DFT results

[DFT (LDA)] Ta3Mo [No. 123], -2.25% biaxial strain in the (001) plane: lowest optical phonon frequency at Γ (imaginary shown as negative) = 134.0 cm-1
[RPBE] HfSiO4 [P-4m2], at 5 GPa: volume per atom = 10.3 Å³/atom [measured: HfSiO4 (I41/amd) at ambient pressure: volume 10.73 Å³/atom (diffraction)]
[DFT (PBE)] ordered Al2P0.5Sb0.5Bi [No. 156]: bulk modulus B_0 = 48 GPa
[DFT (r2SCAN)] LuAlSi2O7 [No. 15]: CBM effective mass = 0.45 m_0
[PET-MAD-S 1.6 (machine-learned potential)] niobium monophosphide [No. 109], +1.5% biaxial strain in the (100) plane, other dimensions held: strain energy per atom = 8.267 meV atom⁻¹, average in-plane stress (tensile positive) = 5.407 GPa
[DFT (PBEsol)] RhPd [No. 123], -3.6% uniaxial strain along [110], other dimensions held: lowest optical phonon frequency at Γ (imaginary shown as negative) = 171.8 cm-1
[PW91] ordered Hf0.5Ti0.5C [No. 123]: density of electronic states g(E) within roughly 0.2 eV on either side of the Fermi level = 0.146 states/eV per atom
[DFT (PBEsol)] ordered Sn0.2Si0.8 [No. 160], +1.2% biaxial strain in the (0001) plane: strain perpendicular to the (0001) plane = -0.539 %
[vdW-DF-C09] barium aluminum tantalate [No. 123], -1% biaxial strain in the (100) plane (remark: doubtful): harmonic average of the effective mass of holes over crystal directions = 1.341 m_0
[PET-MAD-S 1.6 (machine-learned potential)] YAl2N3 [No. 164], on the lattice of YSc2N3: stiffness matrix element C11 = 250.7 GPa, stiffness matrix element C12 = 89.86 GPa, stiffness matrix element C13 = -7.16 GPa, stiffness matrix element C33 = 361.8 GPa, stiffness matrix element C44 = 48.77 GPa
[MACE-MPA-0 (machine-learned potential)] Ir2CoNi5Si8 [No. 6], +2% uniaxial strain along [010]: volume per atom = 12.8 Å³/atom
[DFT (PBE)] KLiSO [No. 156]: CBM effective mass = 0.84 m_0
[GFN1-xTB (tight binding)] B1 vanadium(IV) carbide: volume per atom = 8.8 Å³/atom [measured: volume 9.14 Å³/atom (diffraction)]
[RPBE] Ga4C [No. 215]: calculated band-gap energy = 0.00 eV
[DFT (PBEsol)] Ti8CN7 [No. 65], +3% biaxial strain in the (001) plane, other dimensions held: density of electronic states g(E) within roughly 0.4 eV on either side of the Fermi level = 0.424 states/eV per atom
[DFT (LDA)] Sr2TiSnO6 [No. 87]: lattice parameter a = 5.531 Å, c = 7.967 Å, density = 5.966 g/cc, nearest-neighbor distance averaged over all atoms = 2.072 Å
[SCAN] Co2Pd [No. 140]: density of electronic states g(E) within roughly 0.2 eV on either side of the Fermi level = 1.161 states/eV per atom, spin polarization near the Fermi level = -78.84 %, maximum local spin moment = 2.084 Bohr magnetons
[DFT (r2SCAN)] ordered Mg0.75Zn0.25S [No. 12], -2.4% biaxial strain in the (010) plane: distance from zinc to the furthest atom in its first coordination sphere = 2.550 Å, strain perpendicular to the (010) plane = 1.516 %
[SevenNet-0 (machine-learned potential)] Ti3CrN [No. 221], at 1.5 GPa: volume per atom = 13.6 Å³/atom
[DFT (PBE)] B1 zirconium(III) nitride: volume per atom = 12.0 Å³/atom [measured: volume 11.99 Å³/atom (diffraction)]
[PET-OMat-S (machine-learned potential)] ordered In0.5Ga0.25Al0.25As [No. 25], +1.5% biaxial strain in the (100) plane, other dimensions held: strain energy per atom = 4.774 meV atom⁻¹, average in-plane stress (tensile positive) = 1.864 GPa
[DFT (r2SCAN)] Zn3Al5 [No. 10], on the lattice of Cd3Al5: nearest-neighbor distance averaged over all atoms = 2.878 Å, avg. NN distance at the Zn site (12 neighbors) = 2.989 Å
[HSE06@PBE] ordered AlP0.5Sb0.5 [No. 160], -2% uniaxial strain along [0001]: calculated band-gap energy = 1.02 eV
[SevenNet-0 (machine-learned potential)] aluminum orthoniobate [No. 60]: lowest optical phonon frequency at Γ (imaginary shown as negative) = 73.56 cm-1